Computed values

the Hf-Au compound Hf2Au [#139] was studied in r2SCAN0, where its lattice parameter a equals 3.228 angstrom and its unit-cell edge length c equals 11.704 angstrom. When it is measured, a = 3.231, c = 11.606 Å (X-ray powder diffraction).
Within SCAN, the samarium scandium oxide SmScO3 [#62] is found to have a lattice parameter a of 5.754 angstrom, a cell length b of 7.956 angstrom and a unit-cell edge length c of 5.502 angstrom. When it is measured, a = 5.759, b = 7.963, c = 5.528 Å (orthorhombic perovskite, Pnma setting, powder X-ray diffraction, on the paper's own axes).
Within DFT-PBEsol, the titanium bromide TiBr2 [#164] (remark: it relaxed far from the starting structure) is found to have a lattice parameter a of 3.441 angstrom and a unit-cell edge length c of 6.914 angstrom. When TiBr2 (P-3m1) is measured, a = 3.629, c = 6.492 Å (CdI2 type).
LuNiC2 [Amm2] was studied in DFT-r2SCAN, where its lattice parameter a equals 3.471 angstrom, its cell length b equals 4.458 angstrom and its unit-cell edge length c equals 5.929 angstrom. As measured, LuNiC2 (Amm2) has a = 3.45, b = 4.479, c = 5.986 Å (295 K, powder X-ray diffraction, on the paper's own axes).
Within r2SCAN+rVV10, half-Heusler NbFeSb is found to have a lattice parameter a of 5.908 angstrom. In the lab, it shows a = 5.956 Å (300 K, powder XRD).
RbTiO(AsO4) [#33] was studied in BLYP, where its lattice parameter a equals 13.606 angstrom, its cell length b equals 6.843 angstrom and its unit-cell edge length c equals 11.012 angstrom. Experimentally, it has a = 13.26, b = 6.677, c = 10.766 Å (295 K, diffraction, on the paper's own axes).
hexagonal Laves phase ScOs2 was studied in r2SCAN+D3, where its lattice parameter a equals 5.168 angstrom and its unit-cell edge length c equals 8.480 angstrom. Experimentally, it has a = 5.179, c = 8.484 Å (hexagonal Laves C14, MgZn2-type, 300 K, powder XRD).
Within SCAN, WCl4 [C2/m] is found to have a lattice parameter a of 12.112 angstrom, a cell length b of 6.441 angstrom, a unit-cell edge length c of 8.192 angstrom and a β angle of 130.88 °. Experiment gives it a = 11.782, b = 6.475, c = 8.062 Å (single crystal, single-crystal X-ray diffraction, on the paper's own axes).
Within DFT-HSE06, HfAu [P4/nmm] is found to have a lattice parameter a of 3.441 angstrom and a unit-cell edge length c of 6.503 angstrom. Experiment gives HfAu (P4/nmm) a = 3.46 Å (TiCu type (B11)).
filled skutterudite CeFe4P12 [Im-3] was studied in MS2, where its lattice parameter a equals 7.746 angstrom. In experiments on CeFe4P12 (Im-3), a = 7.792 Å (filled skutterudite, X-ray diffraction).
Within rVV10, Tl2Hg3Se4 [C2/c] is found to have a lattice parameter a of 12.302 angstrom, a cell length b of 7.125 angstrom, a unit-cell edge length c of 13.606 angstrom and a β angle of 116.99 °.
D023 ZrAl3 was studied in vdW-DF2, where its lattice parameter a equals 4.057 angstrom and its unit-cell edge length c equals 17.561 angstrom. As measured, it has a = 4.01, c = 17.29 Å (ZrAl3 type (D0_23)).
the thallium cadmium iodide Tl4CdI6 [#128] was studied in DFT-HSE06, where its lattice parameter a equals 9.449 angstrom and its unit-cell edge length c equals 9.922 angstrom. Experimentally, it has a = 9.231, c = 9.595 Å (293 K, diffraction).
chalcopyrite AgAlSe2 [I-42d] was studied in MS2, where its lattice parameter a equals 5.961 angstrom and its unit-cell edge length c equals 10.947 angstrom. As measured, it has a = 5.968, c = 10.77 Å (chalcopyrite, 298 K).
Within DFT-r2SCAN, the Y-Fe compound YFe3 [#166] is found to have a lattice parameter a of 5.188 angstrom and a unit-cell edge length c of 24.366 angstrom. In the lab, it shows a = 5.133, c = 24.6 Å (PuNi3 type).
Within revPBE, Pb5(PO4)3Cl [#176] is found to have a lattice parameter a of 10.379 angstrom and a unit-cell edge length c of 7.478 angstrom. As measured, it has a = 9.97, c = 7.33 Å (pyromorphite).
α-SbO2 was studied in r2SCAN+D3, where its lattice parameter a equals 5.434 angstrom, its cell length b equals 4.815 angstrom and its unit-cell edge length c equals 11.802 angstrom. When SbO2 (Pna21) is measured, a = 5.444, b = 4.809, c = 11.769 Å (cervantite (orthorhombic), 300 K, powder XRD full-profile refinement, on the paper's own axes).
Within BLYP, WOF4 [#2] (remark: it relaxed far from the starting structure) is found to have a lattice parameter a of 10.144 angstrom, a cell length b of 12.898 angstrom, a unit-cell edge length c of 13.102 angstrom, an interaxial angle alpha of 111.55 °, a β angle of 86.10 ° and a γ of 87.89 °.
YbAs [Fm-3m] was studied in BLYP, where its lattice parameter a equals 5.925 angstrom. In the lab, it shows a = 5.698 Å (NaCl type).
Within optB86b-vdW, MoSi2-type OsAl2 is found to have a lattice parameter a of 3.173 angstrom and a unit-cell edge length c of 8.308 angstrom. In experiments on OsAl2 (I4/mmm), a = 3.162, c = 8.302 Å (MoSi2 type).
Tl3TaS4 [I-43m] was studied in DFT-r2SCAN, where its lattice parameter a equals 7.755 angstrom. As measured, it has a = 7.67 Å (diffraction).
ZnSeO3 [Pbca] was studied in optB88-vdW, where its lattice parameter a equals 6.258 angstrom, its cell length b equals 12.112 angstrom and its unit-cell edge length c equals 7.163 angstrom. Experiment gives it a = 6.225, b = 11.976, c = 7.188 Å (diffraction, on the paper's own axes).
Na3Si17 [Fd-3m] was studied in RPBE, where its lattice parameter a equals 14.874 angstrom. In experiments on it, a = 14.712 Å (clathrate-II, 300 K, synchrotron powder XRD).
Within DFT-HSE06, beta-Ti3Au (remark: in a magnetic state that probably isn't this functional's lowest, since another run in it finds one of lower formation energy) is found to have a lattice parameter a of 5.077 angstrom. In experiments on Ti3Au (Pm-3n), a = 5.094 Å (A15).